First-principles data

## K<sub>2</sub>Ce(PO<sub>4</sub>)<sub>2</sub> [I4<sub>1</sub>/amd], geometry optimized with r2SCAN
B3LYP results
calculated VBM–CBM gap: 3.39 eV
experiment: K2Ce(PO4)2 (P21/c): band gap 2.46 eV (optical absorption)

## chalcanthite (CuSO<sub>4</sub>·5H<sub>2</sub>O)
PBE+D3 results
volume: 8.7 Å³ per atom
experiment: volume 8.54 Å³/atom (100 K, diffraction)

## C14 ScMn<sub>2</sub> [P6<sub>3</sub>/mmc]
PBE+D3 results
site-resolved spin magnetic moment of Mn: 1.34 μ_B

## full-Heusler Rh<sub>2</sub>MnGe
vdW-DF3-opt2 results
remark: in its own antiferromagnetic order
net magnetic moment μ: 0.00 Bohr magnetons per atom
experiment: saturation moment per atom 1.07 μB (L2_1)

## CsCu<sub>2</sub>I<sub>3</sub> [Cmcm]
DFT (r2SCAN) results
volume: 35.7 Å³ per atom
experiment: volume 35.30 Å³/atom (diffraction)

## antifluorite Li2Se [Fm-3m]
DFT (PBEsol) results
E<sub>f</sub>: -1.26 eV atom⁻¹
experiment: formation enthalpy -442.3 kJ/mol, or -1.528 eV/atom (calorimetry)

## PbFeO(BO<sub>3</sub>) [Pnma]
hybrid DFT (HSE06) results
isotropic shear modulus: 37.0 GPa
effective isotropic Young modulus Y: 93.7 GPa
isotropic Poisson ratio ν: 0.267
C<sub>11</sub>: 57.7 GPa
C<sub>12</sub>: 40.4 GPa
C<sub>13</sub>: 60.4 GPa

## Cs<sub>2</sub>HfF<sub>6</sub> [P-3m1]
PBE0 results
E<sub>f</sub>: -3.60 eV atom⁻¹

## cubic CoSe<sub>2</sub>
DFT (PBE) results
volume: 16.7 Å³ per atom
experiment: volume 16.76 Å³/atom (diffraction)

## Zn2Te3O8 [C2/c]
HSEsol results
length of lattice vector a: 12.579 Å
unit-cell parameter b: 5.156 Å
c: 11.675 Å
lattice parameter β: 99.60 deg
experiment: a = 12.681, b = 5.2, c = 11.786 Å (single crystal, single-crystal X-ray diffraction, on the paper's own axes)

## K4Nb2S11 [Pca21]
DFT (r2SCAN) results
E<sub>f</sub>: -1.08 eV atom⁻¹

## CsYZnSe3 [Cmcm]
DFT-LDA results
E<sub>f</sub>: -1.45 eV atom⁻¹

## alpha-ThSi2-type LaSi2 [I41/amd]
r2SCANh results
calculated VBM–CBM gap: 0.00 eV
experiment: band gap 0 eV (a metal, no gap)

## PrNi [Cmcm]
DFT (r2SCAN) results
volume: 22.3 Å³ per atom
experiment: volume 22.06 Å³/atom (diffraction)

## cubic CaTiO<sub>3</sub>
HSE06+D3 results
calculated VBM–CBM gap: 3.48 eV
experiment: CaTiO3 (Pnma): band gap 3.2 eV (powder, 295 K, UV-vis absorption)

## γ-TiAl [P4/mmm]
LAK results
E<sub>f</sub>: -0.46 eV atom⁻¹
experiment: formation enthalpy -72.7 kJ/mol

## tetragonal AgGaS<sub>2</sub>
DFT (PBE) results
longitudinal wave velocity v<sub>l</sub>: 4.43 km/s
shear wave velocity: 2.16 km/s
T<sub>Debye</sub>: 255 K
experiment: Debye temperature 255 K (T -> 0 K)

## BaMn<sub>2</sub>P<sub>2</sub> [I4/mmm]
MS2 results
K<sub>0</sub>: 55 GPa

## rock-salt RbBr [Fm-3m]
r2SCAN+D3 results
NAC-corrected ω<sub>max</sub> at Γ: 129 1/cm
LO phonon frequency at Γ: 129 1/cm
experiment: zone-centre LO phonon 127 cm⁻¹ (infrared reflectivity oscillator fit)

## alpha-Dy
rVV10 results
length of lattice vector a: 3.609 Å
c: 5.640 Å
experiment: a = 3.59, c = 5.65 Å (hcp, 298 K)

## UAs<sub>2</sub> [P4/nmm]
MACE-MPA-0 (a learned potential that was trained on PBE), at its own relaxed structure and not DFT's results
volume: 21.2 Å³ per atom
experiment: volume 21.15 Å³/atom (diffraction)

## AgBiP<sub>2</sub>S<sub>6</sub> [P-1]
vdW-DF-cx results
E<sub>f</sub>: -0.30 eV atom⁻¹

## SnF<sub>4</sub> [I4/mmm]
DFT (r2SCAN) results
E<sub>f</sub>: -2.62 eV atom⁻¹
experiment: formation enthalpy -1188 kJ/mol, or -2.463 eV/atom (298.15 K)

## SrO<sub>2</sub> [I4/mmm]
r2SCAN+rVV10 results
volume: 13.7 Å³ per atom
experiment: volume 13.76 Å³/atom (diffraction)

## B2 RuAl
HSE06+D3 results
net magnetic moment μ: 0.09 Bohr magnetons per atom

## Cr<sub>5</sub>Si<sub>3</sub> [I4/mcm]
BEEF-vdW results
E<sub>f</sub>: -0.28 eV atom⁻¹
experiment: formation enthalpy -211.4 kJ/mol, or -0.2739 eV/atom (tetragonal)

## B1 SrTe, structure relaxed with r2SCAN+rVV10
evGW0 results
calculated VBM–CBM gap: 3.48 eV
experiment: smallest direct gap 3.6 eV (optical spectroscopy)

## BiMg2VO6 [Pnma]
PBE+D3 results
volume: 13.2 Å³ per atom

## NaSb [P2<sub>1</sub>/c]
HSE06, corrected for spin-orbit coupling results
E<sub>f</sub>: -0.40 eV atom⁻¹
experiment: formation enthalpy -66.11 kJ/mol, or -0.3426 eV/atom (selected value of Hultgren et al.)

## alpha-GeSe [Pnma]
vdW-DF-cx results
E<sub>f</sub>: -0.24 eV atom⁻¹
experiment: formation enthalpy -50.3 kJ/mol, or -0.26066 eV/atom (298.15 K)

## tetragonal TlS [I4/mcm]
HSEsol results
E<sub>f</sub>: -0.26 eV atom⁻¹
experiment: formation enthalpy -52.72 kJ/mol (298 K)

## low-temperature GeS<sub>2</sub> [Fdd2]
DFT-LDA results
length of lattice vector a: 11.645 Å
unit-cell parameter b: 22.194 Å
c: 6.670 Å
experiment: a = 11.66, b = 22.34, c = 6.86 Å (diffraction, on the paper's own axes)